Calculated properties

| compound | space group | case | lab value | theory | remark | result |
|---|---|---|---|---|---|---|
| ordered PtS1.5Te0.5 | P3m1, No. 156 | (0001) plane strained biaxially by -1.5% | - | r2SCAN+D3(BJ) | - | density of states within about 0.2 eV of the Fermi energy 0.131 states/eV per atom; strain energy per atom 5.054 meV atom⁻¹; mean in-plane stress (negative in compression) -2.652 GPa |
| MgSnSeO6 | P312, No. 149 | - | - | DFT (LDA) | - | static relative permittivity 11.2 |
| YCuP2 | I-4m2, No. 119 | - | - | DFT (LDA) | - | heat of formation -0.90 eV per atom |
| Mg2AgGaTe4 | I-42m, No. 121 | - | - | HISS | without LO-TO splitting | ω_max(Γ) 263 1/cm |
| Ta2V3Mn | R-3m, No. 166 | - | - | HSEsol | - | theoretical bandgap energy 0.00 eV |
| CaAl3 | Fm-3m, No. 225 | cell parameters taken from CaMg3 | - | DFT-PBEsol | doubtful | density of states within about 0.2 eV of the Fermi energy 0.687 states/eV per atom; ⟨vF⟩ 7.605 10⁵ m/s |
| BeZn4S3Te2 | R3m, No. 160 | (10-10)-plane biaxial strain: +2%, cell clamped out of plane | - | DFT-r2SCAN | - | minimum optical phonon frequency ω_min at the Γ point (imaginary modes negative) 37.04 1/cm |
| HgZn2S3 | C2 | - | - | DFT-r2SCAN | - | heat of formation -0.61 eV per atom |
| KSeBiS | Cm, No. 8 | - | - | DFT-PBEsol | doubtful | ⟨ε∞⟩ 11.63; static refractive index n(0) averaged over directions 3.410 |
| HfCo3B | Pm-3m, No. 221 | - | - | N12-SX | - | volume per atom 11.1 Å³/atom |
| body-centered cubic Ta | - | +6.75% shear deformation between [110] and [001] | - | DFT-HSE06 | - | density of states within about 0.2 eV of the Fermi energy 1.123 states/eV per atom; ⟨vF⟩ 6.744 10⁵ m/s |
| Al3Bi2SbO6 | C2/m | - | - | HISS | - | density of states within about 0.4 eV of the Fermi energy 0.110 states/eV per atom; highest Γ-point phonon frequency of the simulation cell 653.9 1/cm; alloy formation enthalpy from the C2/m parent compounds AlBiO2 and AlSbO2 -0.209 meV atom⁻¹ |
| SrO2 | C2/c, No. 15 | (001) plane strained biaxially by -1.5% | - | PET-OMat-S (machine-learned potential) | - | direction-averaged lattice contribution to the thermal conductivity at 300 K 5.191 W m-1 K-1; isotropic average of the lattice thermal conductivity tensor at 300 K in the absence of isotopic disorder 5.201 W m-1 K-1 |
| YTiHfIr2 | I-4m2, No. 119 | cell parameters taken from YTiNbIr2 | - | DFT-r2SCAN | - | out-of-plane (c-axis) ρλ product 13.95 10⁻¹⁶ Ω m² |
| Ta3Cr | P4/mmm, No. 123 | - | - | DFT-r2SCAN | doubtful: a missing or small moment may come from starting with too little spin, or none | volume per atom 16.5 Å³/atom |
| SrGa2O4 | Pnma | - | SrGa2O4 (P21/c): volume 14.42 Å³/atom (diffraction) | DFT-HSE06 | - | volume per atom 11.0 Å³/atom |
| LaAl2SiSn | P3m1, No. 156 | - | - | DFT-PBEsol | - | electron-phonon resistivity at 300 K 32.8 micro-ohm cm |
| Rh5Cd | P4/mmm, No. 123 | - | - | DFT-HSE06 | - | theoretical bandgap energy 0.00 eV |
| Hf2NbC3 | P-3m1, No. 164 | uniaxial [0001] strain of -0.8% | - | DFT-PBEsol | - | density of states within about 0.2 eV of the Fermi energy 0.265 states/eV per atom; strain energy per atom 1.057 meV atom⁻¹; uniaxial normal stress (compression negative) -3.683 GPa |
| YN | P63/mmc, No. 194 | +3% shear deformation between [1-100] and [11-20] | - | DFT-PBEsol | without LO-TO splitting | ω_max(Γ) 438 1/cm |
| CdCuOS | P4/nmm, No. 129 | (100) plane strained biaxially by -1.5% | - | DFT-HSE06 | - | theoretical bandgap energy 0.00 eV |
| AlN | P42/mnm | -1% biaxial strain in the (110) plane | unstrained AlN (wurtzite, P63mc): band gap 6.28 eV (300 K) | DFT-r2SCAN | - | theoretical bandgap energy 4.62 eV |
| RuPt | P4/mmm, No. 123 | +1.8% shear deformation between [100] and [001] | - | optB88-vdW | - | theoretical bandgap energy 0.00 eV |
| SrPtSi3 | Fmm2, No. 42 | - | - | SevenNet-l3i5 (machine-learned potential) | - | volume per atom 18.8 Å³/atom |